First-principles data

crystal; symmetry; case; theory; remark; calculated bandgap energy [eV]; measured
Ta2O2(Se2O5)(SeO3)2; Pc; -; r2SCANh; -; 3.91; -
La3Si6N11; No. 100; -; HSE; -; 4.35; -
bismuth tantalum oxide Bi4Ta2O11; No. 2; -; an optimally tuned hybrid with spin-orbit coupling; -; 4.08; -
LaHg3 intermetallic; No. 194; -; r²SCAN; -; 0.00; -
iron aluminum titanium oxide FeAlTiO5; No. 36; -; r2SCAN+U; -; 2.72; -
CdI2-type magnesium diiodide; No. 164; -; HSE06+D3; -; 4.40; -
digallium pentatelluride; No. 87; -; G0W0 with spin-orbit coupling; -; 1.57; Ga2Te5 (I4/m): smallest direct gap 1.36 eV (film, optical absorption corrected for scattering)
Zn2MoO4(SO3); No. 4; -; HSE; -; 5.03; -
SrCa2O3; P-3m1; -; DD-RSH-CAM with spin-orbit coupling; -; 6.64; -
VSbO5; No. 15; -; r2SCAN+U; -; 2.42; -
Bi3AsTe6; No. 160; -; HSE; without spin-orbit coupling; 0.50; -
cuprous telluride; No. 164; -; HSE; -; 0.51; Cu2Te (phase not stated): optical gap 1.04 eV (approximate value, optical)
yttrium bismuth telluride Y4Bi3Te; No. 139; -; rev-vdW-DF2; -; 0.00; -
lanthanum gallium selenide La3GaSe6; No. 36; -; HSE; -; 2.52; -
Na2Er2B2TeO10; No. 14; -; HSE; 4f levels left out; 5.05; -
hafnium zirconate; No. 4; -; HSE; -; 5.71; -
Cs2GeTe3O12; No. 166; -; HSE; -; 2.36; -
rhodium zinc hydride Rh2ZnH2; No. 139; -; r²SCAN; -; 0.00; -
calcium monoaluminate; No. 11; -; HSE; -; 6.91; -
gallium antimonate; No. 14; -; DD-r2SCANH with spin-orbit coupling; -; 4.25; -
Cs2NaVO4; P21/m; -; HSE; -; 5.59; -
NdGeF; No. 63; -; r²SCAN; 4f levels left out; 0.00; -
cesium lanthanum zinc telluride CsLaZnTe3; No. 63; -; G0W0 with spin-orbit coupling; -; 2.51; band gap 2.12 eV (orthorhombic, approximate)
yttrium antimonide Y4Sb3; No. 166; non-spin-polarized; optB86b-vdW; -; 0.00; -
Cu3AsS4; No. 215; -; HSE; -; 0.13; Cu3AsS4 (Pmn21): band gap 1.28 eV (powder, diffuse reflectance absorption edge)
thallium manganese tin telluride Tl2MnSnTe4; No. 121; -; HSE; -; 1.08; -
rubidium lanthanum silver telluride RbLa2Ag3Te8; No. 8; -; HSE; -; 0.00; -
calcium ruthenium arsenide CaRu2As2; No. 139; -; r²SCAN; -; 0.00; -
TiSn2O4; P42/mbc; -; HSE; -; 1.91; optical gap 1.5 eV (roughly, the onset of the photovoltage, at an unstated temperature, by surface photovoltage spectroscopy, on a powder)
bismuth phosphide BiP5; No. 4; -; HSE; -; 0.24; -
lead scandium antimonate; No. 15; -; HSE; -; 3.88; -
Ba3CaTiWO9; P63mc; -; HSE; -; 4.52; -